r2SCAN, of the electrons alone, at long wavelengths gives trigonal K3Na(SeO4)2 a Δn of 0.022 and an index of refraction of 1.570.

r2SCAN, of the electrons alone, at long wavelengths gives rhombohedral SbI3 (R-3, rhombohedral) a Δn of 0.358 and an index of refraction of 2.605. When it is measured, the size of the birefringence is 0.46 (single crystal, at 700 nm, 295 K, uniaxial negative) and the refractive index is 2.78 (at 589 nm, 298 K).

r2SCAN, of the electrons alone, at long wavelengths gives RbIBr2 (Pnma, orthorhombic) a Δn of 0.539 and an index of refraction of 1.977.

r2SCAN, of the electrons alone gives Pb2SnBr6 (I4/mmm, tetragonal) a Δn of 0.004 and an index of refraction of 2.317.

r2SCAN, of the electrons alone, at long wavelengths predicts that SbTeI (C2/m, monoclinic) has a Δn of 1.055 and an index of refraction of 3.296.

r2SCAN, of the electrons alone, at long wavelengths predicts that K2NiSe2 (Immm, orthorhombic) has a Δn of 0.980 and an index of refraction of 2.393.

r2SCAN, of the electrons alone, at long wavelengths gives Ba2BiNbO6 (R-3, rhombohedral) a Δn of 0.019 and an index of refraction of 2.341.

r2SCAN, of the electrons alone, at long wavelengths gives Na4Sb(PO4)3 (R32) a Δn of 0.016 and an index of refraction of 1.583.

r2SCAN, of the electrons alone gives BN (P4_2/mnm, tetragonal) a Δn of 0.061 and an index of refraction of 2.089. Experiment gives BN (hexagonal layered (hBN), P63/mmc) a size of the birefringence of 0.9 (single crystal, at 250 nm, optically negative, imaging spectroscopic ellipsometry). Experiment gives BN (zincblende, F-43m) a refractive index of 2.117 (visible range).

r2SCAN, of the electrons alone, at long wavelengths gives Sc3SbO6 (P-3, trigonal) a Δn of 0.118 and an index of refraction of 2.039.

r2SCAN, of the electrons alone, at long wavelengths predicts that KVF6 (R-3, rhombohedral) has a Δn of 0.019 and an index of refraction of 1.577.

r2SCAN, of the electrons alone, at long wavelengths gives DySBr (Pmmn, orthorhombic) a Δn of 0.263 and an index of refraction of 2.069.

r2SCAN, of the electrons alone, at long wavelengths gives PbICl (P4/nmm, tetragonal) a Δn of 0.098 and an index of refraction of 2.570.

r2SCAN, of the electrons alone, at long wavelengths gives Ba3Pb6As4S15 (R3m, rhombohedral) a Δn of 0.027 and an index of refraction of 2.762.

r2SCAN, of the electrons alone, at long wavelengths predicts that Po2O3(CO3) (Cmc2_1, orthorhombic) has a Δn of 0.079 and an index of refraction of 2.160.

r2SCAN, of the electrons alone, at long wavelengths predicts that Ho4O5Cl2 (R-3m, rhombohedral) has a Δn of 0.094 and an index of refraction of 1.912.